compound & symmetry & system & functional & remark & theoretical energy band gap [eV] & experiment \\
\hline
AlSc2N3 & Immm & - & HSE06 hybrid DFT & - & 1.6 & - \\
zinc-blende CdTe & F-43m & - & PBE0 & - & 2.0 & band gap 1.5 eV (zinc blende) \\
PbSn2Mg3S3Se3 & Cm & - & PBE0@PBE & - & 1.6 & - \\
Sn3NbS8 & P-3m1 & - & vdW-DF-C09 & - & 0.0 & - \\
Ga2TeSe & P3m1 & atomically thin sheet, layer count 4 & HSE06@PBE & - & 0.9 & GaTe0.5Se0.5 (alloy, monoclinic, C2/m): band gap 1.8 eV (nanostructure, photoluminescence) \\
SnTiSe2Te2 & Pm & atomically thin sheet, layer count 2 & r2SCAN+rVV10 & - & 0.0 & - \\
Sn3Ge3Se2STe3 & Cm & - & HSE06@PBE & - & 0.3 & - \\
gamma-AlLiO2 & - & (001) facet, d_slab = 7.9 Å & PBE+D3(BJ) & - & 3.8 & - \\
GeSSe & P3m1 & atomically thin sheet, layer count 4 & PBE+D3 & - & 0.0 & - \\
α-LiBO2 & - & - & PBE+D3 & - & 5.7 & optical gap 7.56 eV (vacuum-UV transmission cutoff) \\
ZnMgO2 & Pmc21 & (010) facet, d_slab = 11.4 Å & DFT (PBE) & - & 2.1 & Mg0.5Zn0.5O (alloy): band gap 4.5 eV (film) \\
WNbTaSe4S2 & Cm & atomically thin sheet, 1 monolayer & PBE+D3(BJ) & - & 0.3 & - \\
HfZrSeS3 & - & sheet & HSE06@PBE & - & 1.7 & - \\
ZnMgF4 & P-421m & (100) facet, d_slab = 9.5 Å & HSE06 hybrid DFT & - & 6.8 & - \\
Ta2Si & I4/mcm & - & RPBE & - & 0.0 & band gap 0 eV (metallic, no gap) \\
MgPbO2 & P4/nmm & (100) facet, d_slab = 6.4 Å & DFT (PBE) & - & 2.1 & - \\
FeLaSi & P4/nmm & (100) facet, d_slab = 4.0 Å & revPBE & doubtful & 0.0 & - \\
NiPtSi2 & P4mm & - & DFT (PBE) & - & 0.0 & - \\
BAs & P-6m2 & - & r2SCAN meta-GGA & - & 0.7 & BAs (cubic (zinc blende), F-43m): band gap 1.82 eV (single crystal, 300 K, UV-visible absorption) \\
SnSi4C5 & Imm2 & - & revPBE & - & 0.9 & - \\
weberite-type AlNiNa2F7 & - & - & HSE06 hybrid DFT & - & 6.3 & - \\
SnGe3Si8 & Cm & - & HSE06 hybrid DFT & - & 0.7 & - \\
Bi3Au2Ag2K8Sb & Cm & - & HSE06@PBE & - & 1.5 & - \\
WMg & Cmmm & (100) facet, d_slab = 11.8 Å & DFT (PBEsol) & - & 0.0 & - \\